First-principles data

[GGA-PBEsol] FePt2Pd6 [C2/m, no. 12], +1.5% [001]/[010] shear strain: DOS near EF (about ±0.2 eV) = 1.096 states/eV per atom, spin polarization near the Fermi level = -8.17 %, largest single-site spin moment (m_max) = 3.337 Bohr magnetons, strain energy Es = 1.052 meV atom⁻¹, τ = 1.566 GPa
[HSE12] monoclinic Cu2SiS3 [Cc, no. 9], +1.5% (001) biaxial strain: theoretical band gap = 2.91 eV [experimental value: unstrained Cu2SiS3 (Cc): band gap = 2.56 eV (powder)]
[WC] NaUSe4 [R-3m, no. 166]: DOS near EF (about ±0.2 eV) = 1.058 states/eV per atom
[GGA-PBEsol] BiNi2GaO6 [R3, no. 146], (11-20) plane strained biaxially by -3.6%, remaining dimensions unchanged: theoretical band gap = 0.00 eV